{"formula": "SnTi₂Se₆", "sg": "C2/m", "xc": "r²SCAN+rVV10", "lattice constant a [Å]": 12.62, "lattice constant b [Å]": 3.656, "lattice constant c [Å]": 10.54, "density [g/cm³]": 5.245, "mean distance to the nearest neighbour [Å]": 2.554, "β of the conventional cell [°]": 116.3}
{"formula": "InGa₃Sb₂As₂", "sg": "R3m", "xc": "r²SCAN", "lattice constant a [Å]": 4.255, "lattice constant c [Å]": 41.71, "density [g/cm³]": 5.464, "mean distance to the nearest neighbour [Å]": 2.532}
{"formula": "Si5CGe4", "sg": "I-4m2", "xc": "r²SCAN", "lattice constant a [Å]": 3.747, "lattice constant c [Å]": 26.69, "density [g/cm³]": 3.927, "mean distance to the nearest neighbour [Å]": 2.280, "shortest distance from Si to its first shell of neighbours [Å]": 2.111, "longest distance from Si to its first shell of neighbours [Å]": 2.356}
{"formula": "Ru₃As₇P₅", "sg": "P1", "case": "under uniaxial strain of +2% in the [010] direction", "xc": "r²SCAN", "lattice constant a [Å]": 4.894, "lattice constant b [Å]": 7.637, "lattice constant c [Å]": 7.839, "density [g/cm³]": 6.114, "mean distance to the nearest neighbour [Å]": 2.315, "shortest distance from P to its first shell of neighbours [Å]": 2.288}
{"formula": "WRu₃Ge₄", "sg": "R3", "xc": "r²SCAN", "lattice constant a [Å]": 6.920, "lattice constant c [Å]": 8.435, "density [g/cm³]": 11.07, "mean distance to the nearest neighbour [Å]": 2.449}
{"formula": "MoIr", "sg": "P4/mmm", "xc": "r²SCAN", "lattice constant a [Å]": 2.753, "lattice constant c [Å]": 3.907, "density [g/cm³]": 16.16, "mean distance to the nearest neighbour [Å]": 2.753}
{"formula": "PdNi₂Al", "sg": "P4/mmm", "case": "under uniaxial strain of -1% in the [001] direction", "xc": "r²SCAN", "lattice constant a [Å]": 3.635, "lattice constant c [Å]": 3.685, "density [g/cm³]": 8.551, "mean distance to the nearest neighbour [Å]": 2.570, "shortest distance from Al to its first shell of neighbours [Å]": 2.570, "longest distance from Al to its first shell of neighbours [Å]": 2.588}
{"formula": "Lu₂BiAsO₈", "sg": "C2", "case": "biaxial ε∥ = -2.4%, (001) plane", "xc": "r²SCAN", "lattice constant a [Å]": 7.029, "lattice constant b [Å]": 10.77, "lattice constant c [Å]": 5.025, "density [g/cm³]": 8.983, "mean distance to the nearest neighbour [Å]": 1.914, "longest distance from As to its first shell of neighbours [Å]": 1.729}
{"formula": "YAu₂In", "sg": "I4/mmm", "xc": "r²SCAN", "lattice constant a [Å]": 4.923, "lattice constant c [Å]": 6.928, "density [g/cm³]": 11.82, "mean distance to the nearest neighbour [Å]": 3.010, "mean distance from Au to its 8 nearest neighbours [Å]": 3.010}
{"formula": "bct silicon", "sg": "I4/mmm", "case": "under uniaxial strain of -0.75% in the [001] direction", "xc": "r²SCAN", "lattice constant a [Å]": 6.660, "lattice constant c [Å]": 3.813, "density [g/cm³]": 2.206, "mean distance to the nearest neighbour [Å]": 2.335, "shortest distance from Si to its first shell of neighbours [Å]": 2.335, "longest distance from Si to its first shell of neighbours [Å]": 2.377, "experiment": "unstrained Si (diamond type, Fd-3m): density = 2.33 g/cm³"}
{"formula": "GaSnSe3", "sg": "P-31m", "case": "+0.75% biaxial strain in the (0001) plane", "xc": "r²SCAN+D3(BJ)", "lattice constant a [Å]": 6.651, "lattice constant c [Å]": 6.823, "density [g/cm³]": 5.403, "mean distance to the nearest neighbour [Å]": 2.579, "shortest distance from Se to its first shell of neighbours [Å]": 2.559, "longest distance from Se to its first shell of neighbours [Å]": 2.658}
{"formula": "ZnBiI", "sg": "Cmcm", "case": "under uniaxial strain of +1.6% in the [001] direction", "xc": "r²SCAN+D3(BJ)", "lattice constant a [Å]": 4.787, "lattice constant b [Å]": 20.61, "lattice constant c [Å]": 4.362, "density [g/cm³]": 6.191, "mean distance to the nearest neighbour [Å]": 2.689, "shortest distance from Zn to its first shell of neighbours [Å]": 2.687}
{"formula": "Mg₂AgInS₄", "sg": "I4̄2m", "xc": "r²SCAN", "lattice constant a [Å]": 5.798, "lattice constant c [Å]": 11.24, "density [g/cm³]": 3.513, "mean distance to the nearest neighbour [Å]": 2.470}
{"formula": "TaNiGa", "sg": "P6̄2m", "xc": "r²SCAN", "lattice constant a [Å]": 6.293, "lattice constant c [Å]": 3.687, "density [g/cm³]": 12.19, "mean distance to the nearest neighbour [Å]": 2.465}
{"formula": "nickel orthosilicate spinel", "xc": "HSE", "lattice constant a [Å]": 8.047, "density [g/cm³]": 5.341, "mean distance to the nearest neighbour [Å]": 1.771, "shortest distance from Si to its first shell of neighbours [Å]": 1.655, "longest distance from Si to its first shell of neighbours [Å]": 1.655, "experiment": "a = 8.044 Å (single crystal, 296 K, single-crystal X-ray diffraction at 23 C), density = 5.348 g/cm³ (γ (spinel), 296 K, X-ray diffraction)"}
{"formula": "CaLaNi₂Si₄", "sg": "Amm2", "xc": "r²SCAN", "lattice constant a [Å]": 4.009, "lattice constant b [Å]": 4.158, "lattice constant c [Å]": 16.69, "density [g/cm³]": 4.880, "mean distance to the nearest neighbour [Å]": 2.513, "shortest distance from Si to its first shell of neighbours [Å]": 2.288}
{"formula": "molybdenum mononitride", "sg": "P6₃/mmc", "case": "under uniaxial strain of +1.5% in the [0001] direction", "xc": "r²SCAN", "lattice constant a [Å]": 2.835, "lattice constant c [Å]": 11.57, "density [g/cm³]": 9.071, "mean distance to the nearest neighbour [Å]": 2.164, "shortest distance from Mo to its first shell of neighbours [Å]": 2.143, "longest distance from Mo to its first shell of neighbours [Å]": 2.226, "experiment": "unstrained MoN (hexagonal): density = 9.18 g/cm³ (theoretical (full) density)"}
{"formula": "Nb", "sg": "Im-3m", "xc": "r²SCAN", "lattice constant a [Å]": 3.302, "density [g/cm³]": 8.570, "mean distance to the nearest neighbour [Å]": 2.860, "shortest distance from Nb to its first shell of neighbours [Å]": 2.860, "longest distance from Nb to its first shell of neighbours [Å]": 2.860, "experiment": "a = 3.3 Å (293 K, X-ray diffraction), density = 8.57 g/cm³ (cubic, 298 K)"}
{"formula": "CsCl-type potassium hydride", "sg": "Pm3̄m", "xc": "r²SCAN", "lattice constant a [Å]": 3.365, "density [g/cm³]": 1.747, "mean distance to the nearest neighbour [Å]": 2.915, "shortest distance from H to its first shell of neighbours [Å]": 2.915, "longest distance from H to its first shell of neighbours [Å]": 2.915, "experiment": "KH (B1, Fm-3m): density = 1.43 g/cm³"}
{"formula": "Ba₃W₂O₉", "sg": "R3̄m", "xc": "r²SCAN", "lattice constant a [Å]": 5.742, "lattice constant c [Å]": 20.90, "density [g/cm³]": 7.710, "mean distance to the nearest neighbour [Å]": 2.092, "mean distance from Ba to its 12 nearest neighbours [Å]": 2.887}
{"formula": "ZrAl₂Si", "sg": "I4̄m2", "xc": "r²SCAN", "lattice constant a [Å]": 3.898, "lattice constant c [Å]": 8.644, "density [g/cm³]": 4.381, "mean distance to the nearest neighbour [Å]": 2.756}
{"formula": "TaVIr₆Al₄", "sg": "I4/mmm", "xc": "GGA-PBEsol", "lattice constant a [Å]": 4.073, "lattice constant c [Å]": 19.93, "density [g/cm³]": 15.00, "mean distance to the nearest neighbour [Å]": 2.599, "shortest distance from Al to its first shell of neighbours [Å]": 2.568, "longest distance from Al to its first shell of neighbours [Å]": 2.581}
{"formula": "Bi₂Pd", "sg": "C2/m", "xc": "r²SCAN", "lattice constant a [Å]": 4.794, "lattice constant b [Å]": 4.804, "lattice constant c [Å]": 6.953, "density [g/cm³]": 11.54, "mean distance to the nearest neighbour [Å]": 2.961, "mean distance from Pd to its 8 nearest neighbours [Å]": 2.970, "experiment": "Bi2Pd (α, C2/m): density = 11.65 g/cm³ (X-ray density)"}
{"formula": "Ba₃ZnN₂O", "sg": "P4/mmm", "xc": "r²SCAN", "lattice constant a [Å]": 4.105, "lattice constant c [Å]": 9.178, "density [g/cm³]": 5.596, "mean distance to the nearest neighbour [Å]": 2.286}